Simulation summary

At the SevenNet-0 (machine-learned potential) level, Mg$_{4}$GeSiO$_{8}$ (space group P3m1) (remark: without LO-TO splitting) shows a highest zone-center phonon of 922 cm-1. At the DFT (PBEsol) level, hexagonal-diamond Ge (space group P63/mmc) (remark: without LO-TO splitting) shows a highest zone-center phonon of 289 cm-1. When it is measured, the highest zone-centre phonon is 299 cm⁻¹ (4-layer polytype, powder, Raman). According to PET-OMat-S (machine-learned potential), eldfellite (NaFeS$_{2}$O$_{8}$) (remark: without LO-TO splitting) has a highest zone-center phonon of 1218 cm-1. According to SevenNet-0 (machine-learned potential), KLiBi$_{2}$O$_{6}$ (space group R3m) (remark: without LO-TO splitting) has a highest zone-center phonon of 559 cm-1. At the MACE-MPA-0 (machine-learned potential) level, Ni2SSe (space group R-3m) (remark: without LO-TO splitting) shows a highest zone-center phonon of 210 cm-1. At the rigid-ion Morse (force field) level, BaSr2Ti3O9 (space group Cmmm) (remark: without LO-TO splitting) shows a highest zone-center phonon of 725 cm-1. According to SevenNet-0 (machine-learned potential), NbWRh$_{3}$Co$_{3}$ (space group P-4m2) (remark: without LO-TO splitting) has a highest zone-center phonon of 194 cm-1. At the DFT-LDA level, ordered Si$_{0.5}$Ge$_{0.5}$ (space group P6$_{3}$/mmc) (+2.4% uniaxial deformation along [11-20]) (remark: without LO-TO splitting) shows a highest zone-center phonon of 473 cm-1. As measured, Si0.5Ge0.5 (diamond-type random alloy, Fd-3m) has a highest zone-centre phonon of 490 cm⁻¹ (film, 300 K, Raman scattering). According to DFT-LDA, Cu$_{2}$InAlO$_{4}$ (space group P-3m1) (+3.6% uniaxial deformation along [1-100]) (remark: without LO-TO splitting) has a highest zone-center phonon of 773 cm-1. According to MACE-MPA-0 (machine-learned potential), Ta$_{3}$Mo$_{3}$Co$_{7}$ (space group R3m) (remark: without LO-TO splitting) has a highest zone-center phonon of 291 cm-1. At the SevenNet-0 (machine-learned potential) level, Rb$_{2}$Cu$_{3}$S$_{4}$ (space group Fmmm) (remark: without LO-TO splitting) shows a highest zone-center phonon of 294 cm-1. According to DFT (PBE), Na$_{2}$MgSn (space group P6$_{3}$/mmc) (remark: without LO-TO splitting) has a highest zone-center phonon of 228 cm-1.